Mg2SnAs2Se (I-4m2)
functional: DFT (r2SCAN)
E_form: -0.75 eV/atom

GaAs
functional: DFT (r2SCAN)
magnetization M: 0.00 μB/atom

LuVO4 (I41/amd), temperature: 300, grain: 50
functional: Boltzmann equation in PET-MAD, on a structure that the potential relaxed and DFT didn't
mean phonon thermal conductivity κph at 300 K and 50 nm grain size from the Boltzmann transport equation with a machine-learned interatomic potential: 4.16 W/(m K)

MgAuAl (P4/nmm)
functional: r²SCAN, from the optical spectrum
free-carrier plasma energy: 6.54 eV

Li4B3C5 (P-6m2)
functional: DFT (r2SCAN)
modulus of rigidity (G): 138 GPa
Young's modulus: 326 GPa

La2(SeO3)3 (P-1)
functional: DFT (r2SCAN)
volume per atom: 15.9 A^3/atom
lab value: La2(SeO3)3 (Pnma): volume 15.13 Å³/atom (300 K, diffraction)

K3AgAl4O8 (P212121)
functional: hybrid DFT (HSE06)
theoretical Eg (direct): 4.37 eV

MgWO4 (Cmmm)
functional: DFT (r2SCAN)
volumetric mass density: 6.81 g/cm³
decomposition energy ΔEd (compound minus competing phases): 149 meV per atom
cohesive energy: 6.01 eV/atom
lab value: MgWO4 (P2/c): density 6.89 g/cm³